Calculations on CeScSi-type GdTiGe ((001) in-plane biaxial strain of -2%) with PET-OMat-S (machine-learned potential) yield an average volume per atom of 21.0 Å³/atom. As measured, unstrained GdTiGe (I4/mmm) has a volume of 21.33 Å³/atom (diffraction). Calculations on In3Ga2AlSb6 [C2] with r2SCAN+D3(BJ) yield an average volume per atom of 31.5 Å³/atom. With PBEsol, we obtain for the strontium copper cobalt nitride Sr4CuCoN4 [C2/m] an average volume per atom of 17.6 Å³/atom. Calculations on ordered Sr0.5Ca0.5O [P-6m2] with PBEsol yield an average volume per atom of 15.0 Å³/atom. With MS2, we obtain for the Ag-Cu compound AgCu [P4/mmm] (+3% strain applied along the [001] axis) an average volume per atom of 14.1 Å³/atom. Calculations on the yttrium scandium nitride Y2Sc5N7 [R-3m] ((0001) in-plane biaxial strain of +2%) with LDA yield an average volume per atom of 12.1 Å³/atom. With r2SCAN, we obtain for TiSiN [I41md] ((001) in-plane biaxial strain of -0.8%) (remark: doubtful) an average volume per atom of 11.2 Å³/atom. Calculations on BiSbSeTe2 [R3m] with LDA yield an average volume per atom of 29.7 Å³/atom. Calculations on the Rh-Co-Ni compound RhCo2Ni [P3m1] with PBE yield an average volume per atom of 11.9 Å³/atom. Calculations on ordered Mg0.25Cd0.25Zn0.5S [P3m1] (-0.75% strain applied along the [11-20] axis) with PBE+D3(BJ)+U yield an average volume per atom of 21.0 Å³/atom. With SevenNet-0 (machine-learned potential), we obtain for the barium palladium germanide BaPd2Ge2 [I4/mmm] (P = 8 GPa) an average volume per atom of 19.8 Å³/atom. With CHGNet 0.3.0 (machine-learned potential), we obtain for ordered Zr0.25Ti0.75O2 [Cm] ((010) in-plane biaxial strain of +3%) an average volume per atom of 12.9 Å³/atom.